{"formula": "monoclinic Ba2Sn3O8", "sg": "C2/m", "xc": "r2SCAN0", "mean atomic volume [Å3/atom]": 15.9}
{"formula": "Cu", "sg": "Fm-3m", "xc": "GGA-PBEsol", "mean atomic volume [Å3/atom]": 11.3, "experiment": "volume 11.81 Å³/atom (diffraction)"}
{"formula": "monoclinic Cs2Mo3O10", "sg": "C2/c", "xc": "r2SCAN meta-GGA", "mean atomic volume [Å3/atom]": 19.5}
{"formula": "orthorhombic SrCuO2", "xc": "r2SCAN meta-GGA", "mean atomic volume [Å3/atom]": 14.2}
{"formula": "tetragonal Zr2PdSb3", "sg": "P-4m2", "xc": "r2SCAN+rVV10", "mean atomic volume [Å3/atom]": 22.3}
{"formula": "hexagonal PrMgGa", "sg": "P-62m", "xc": "r2SCAN meta-GGA", "mean atomic volume [Å3/atom]": 24.6, "experiment": "volume 24.39 Å³/atom (diffraction)"}
{"formula": "monoclinic LuWO4", "sg": "P2/c", "xc": "r2SCAN+U+rVV10", "mean atomic volume [Å3/atom]": 11.7}
{"formula": "orthorhombic Nd4HgTe3", "sg": "Cmmm", "xc": "r2SCAN+rVV10", "mean atomic volume [Å3/atom]": 31.6}
{"formula": "Cd5Te4S", "sg": "I-4", "xc": "r2SCAN meta-GGA", "mean atomic volume [Å3/atom]": 33.0}
{"formula": "hexagonal SrLa2Ga6", "sg": "P6/mmm", "xc": "r2SCAN meta-GGA", "mean atomic volume [Å3/atom]": 24.4}
{"formula": "BaSr8Ca4", "sg": "I4/m", "xc": "r2SCAN meta-GGA", "mean atomic volume [Å3/atom]": 52.6}
{"formula": "orthorhombic Ba3Ir", "sg": "Pnma", "xc": "r2SCAN meta-GGA", "mean atomic volume [Å3/atom]": 41.8}
{"formula": "tetragonal Zn3MnS4", "sg": "I-42m", "xc": "r2SCAN meta-GGA", "mean atomic volume [Å3/atom]": 20.1}
{"formula": "cubic In3O4", "sg": "Fd-3m", "xc": "HSE06 hybrid DFT", "mean atomic volume [Å3/atom]": 14.1}
{"formula": "tetragonal RuO2", "sg": "I41/amd", "xc": "r2SCAN meta-GGA", "mean atomic volume [Å3/atom]": 12.0, "experiment": "RuO2 (P42/mnm): volume 10.46 Å³/atom (diffraction)"}
{"formula": "Ho2CF2", "sg": "P-3m1", "xc": "rev-vdW-DF2", "mean atomic volume [Å3/atom]": 14.4}
{"formula": "hexagonal Y5Al3", "sg": "P63/mcm", "xc": "r2SCAN meta-GGA", "mean atomic volume [Å3/atom]": 27.7}
{"formula": "AgI4", "sg": "P1", "xc": "r2SCAN+rVV10", "mean atomic volume [Å3/atom]": 38.6}
{"formula": "orthorhombic Rb3Cd4", "sg": "Cmcm", "xc": "r2SCAN+rVV10", "mean atomic volume [Å3/atom]": 38.6}
{"formula": "monoclinic Sr2Al2Si3", "sg": "C2/m", "xc": "r2SCAN meta-GGA", "mean atomic volume [Å3/atom]": 24.5}
{"formula": "tetragonal HfGeS", "sg": "P4/nmm", "xc": "r2SCAN meta-GGA", "mean atomic volume [Å3/atom]": 17.4, "experiment": "volume 17.25 Å³/atom (diffraction)"}
{"formula": "triclinic Sc11Nb3O24", "sg": "P1", "xc": "r2SCAN+rVV10", "mean atomic volume [Å3/atom]": 11.3}
{"formula": "CuGa3As2Se2", "sg": "P-4m2", "xc": "r2SCAN+rVV10", "mean atomic volume [Å3/atom]": 22.1}
{"formula": "cubic ordered Ba0.5Sr0.5Hf0.5Zr0.5O3", "sg": "F-43m", "xc": "r2SCAN meta-GGA", "mean atomic volume [Å3/atom]": 14.4}